{"formula": "sodium magnesium fluoride (NaMgF3)", "sg": "#221", "expt.": "NaMgF3 (Pnma): volume = 11.28 Å³/atom (diffraction)", "xc": "r2SCAN", "average volume per atom [A^3/atom]": 12}
{"formula": "WMoIrCu", "sg": "Pmm2", "xc": "LAK", "calculated bandgap energy [eV]": 0.0}